Computed values

With rev-vdW-DF2, we obtain for CuRbO (space group Cmcm) a mass per unit volume of 3.87 g cm⁻³ and an energy relative to the most stable decomposition products of 13 meV per atom. With r2SCAN meta-GGA, we obtain for LiReIr4Zn2 (space group P-6m2) a magnetization M of 0.0 μB/atom. With r2SCAN meta-GGA, we obtain for triclinic Sn2P2O7 an atomic volume of 16 Å³/atom. Experiment gives it a volume of 15.19 Å³/atom (293 K, diffraction). Calculations on NbRbB2O6 (space group Pmn21) with r2SCAN meta-GGA yield an atomic volume of 14 Å³/atom. In experiments on NbRbB2O6 (Pc), the volume is 13.71 Å³/atom (diffraction). Calculations on ZnRb2O2 (space group I4/mmm) (gap: HSE06, wavelength: 291, thickness: 500) with r2SCAN+rVV10 with independent particles and HSE06's gap yield a spread in the absorption edge across light polarizations of 0.03 eV, an abs. coeff. (291 nm) of 0.35 per μm, an ε∞ (IPA) of 2.89 and an Abbe value of 25.8. Calculations on MgCs2H4 (space group Pnma) with r2SCAN+rVV10 yield an E_f of -0.3 eV/atom. With r2SCAN+rVV10, we obtain for BiNaSe2 (space group R-3m) a mass per unit volume of 6.14 g cm⁻³, an energy relative to the most stable decomposition products of -77 meV per atom and an E_coh per atom of 3.13 eV/atom. In the lab, BiNaSe2 (NaCl type, disordered cations, Fm-3m) shows a density of 6.4 g/cm³ (powder, pycnometer). With HSE06 hybrid DFT, we obtain for InBaRbAs2 (space group Ima2) an E_f of -0.8 eV/atom. Calculations on LaNaGeSe4 (space group P21) with r2SCAN meta-GGA yield an E_f of -1.3 eV/atom. Calculations on SnPbS2 (space group R3m) with r2SCAN+rVV10, averaged at 300 K yield an average effective mass of holes of 0.13 m_e. Calculations on CaI2O6 (space group P21) with BEEF-vdW yield a mass per unit volume of 3.78 g cm⁻³. In experiments on CaI2O6 (P21/c), the density is 4.52 g/cm³. With HSE06 hybrid DFT, we obtain for Sc2B2O5F2 (space group Cmmm) a calculated Eg (direct) of 6.77 eV. Calculations on KZnBH4Cl2 (space group P21/m) with r2SCAN+rVV10 yield a mass per unit volume of 2.16 g cm⁻³, an energy relative to the most stable decomposition products of 24 meV per atom and an E_coh per atom of 3.11 eV/atom. Calculations on BiTl2Na (space group Fm-3m) with DFT (PBEsol) yield an E_f of -0.2 eV/atom. With HSE06 hybrid DFT, we obtain for Na3Hg6Sn4F23 (space group P1) a calculated bandgap energy of 3.4 eV. With r2SCAN meta-GGA, we obtain for SnPtBa2 (space group Amm2) an atomic volume of 35 Å³/atom. With r2SCAN+rVV10, we obtain for GaInCdTe4 (space group I-4) a calculated Kane energy parameter of the lowest vertical band-to-band transition of 3.69 eV and a calculated absorption onset relative to the band gap of 0.20 eV. Calculations on TlCaSr4Ge2 (space group I4/mcm) with r2SCAN meta-GGA yield a mass per unit volume of 4.52 g cm⁻³, an energy relative to the most stable decomposition products of 25 meV per atom, an E_coh per atom of 3.01 eV/atom and a density of states at the Fermi level of 0.22 per eV per atom. With r2SCAN+rVV10, we obtain for NaRbSiO3 (space group P21) a mass per unit volume of 3.56 g cm⁻³ and an E_coh per atom of 5.11 eV/atom. Calculations on Ga2Mg3Si3N8 (space group P-4) with r2SCAN+rVV10 yield an atomic volume of 11 Å³/atom. With r2SCAN meta-GGA, we obtain for Na2CO3 (space group C2/c) an E_f of -1.8 eV/atom. Measurements on Na2CO3 (C2/m) find a formation enthalpy of -1131 kJ/mol (298 K). With Boltzmann equation in PET-MAD, on a structure that the potential relaxed and DFT didn't, we obtain for ScMgON (space group P4/mmm) (temperature: 300) an off-diagonal fraction κOD/κL at room temperature (phonon Boltzmann transport, MLFF) of 1 %, a Γ_4ph/Γ_total of heat-carrying modes (300 K, BTE, ML potential) of 10 % and a phonon mean free path at 50% cumulative lattice thermal conductivity at room temperature (BTE, machine-learning potential) of 42.1 nm. Calculations on ZrLi2N2 (space group P-3m1) with r2SCAN meta-GGA yield an atomic volume of 10 Å³/atom. With r2SCAN+rVV10, we obtain for CrHgF8 (space group Cmmm) (remark: the magnetic order is undecided) a largest site-resolved magnetic moment of 0.48 μ_B, a volume magnetization μ0M of 0.00 T and an energy by which FM order is favored over the best competing order of 0.0 meV per magnetic atom.